Q: What does PET-OMAD-S (machine-learned potential) give for orthorhombic Ba2AuSe (No. 63)?
A: The volume is 34.3 Å³ per atom.

Q: What does r2SCAN meta-GGA give for monoclinic AuInSSe (No. 8) (remark: doubtful: this method may have relaxed the cell to another structure than the given one)?
A: The volume is 27.0 Å³ per atom.

Q: What does r2SCAN meta-GGA give for tetragonal ordered ScBiTe0.75Se0.25 (No. 107)?
A: The volume is 27.0 Å³ per atom.

Task: estimate the PET-MAD-S 1.6 (machine-learned potential) result for orthorhombic NbV3Mo2Si4 (No. 38).
Answer: volume 14.0 Å³ per atom

Task: estimate the vdW-DF result for vacancy-ordered double perovskite Rb2TiCl6 (No. 225).
Answer: volume 30.1 Å³ per atom
As measured, Rb2TiCl6 (Fm-3m) has a volume of 27.13 Å³/atom (diffraction).

Q: What does HSE06 hybrid DFT give for tetragonal CaMoO4 (No. 125)?
A: The volume is 13.0 Å³ per atom.
In the lab, CaMoO4 (I41/a) shows a volume of 12.98 Å³/atom (diffraction).

Q: What does rigid-ion Morse (force field) give for orthorhombic Mg2SiO4 (No. 70)?
A: The volume is 10.9 Å³ per atom.
In the lab, Mg2SiO4 (Pnma) shows a volume of 10.36 Å³/atom (295 K, diffraction).

Task: estimate the DFT (PBEsol) result for orthorhombic ordered InAs0.4Sb0.6 (No. 44).
Answer: volume 31.9 Å³ per atom